How well do first-principles methods describe KNdP4O12 (C2/c)?

### Volume
| source | value | notes |
|---|---|---|
| r2SCAN | 13.65 Å³/atom | calculated |
| lab | 13.55 Å³/atom | diffraction |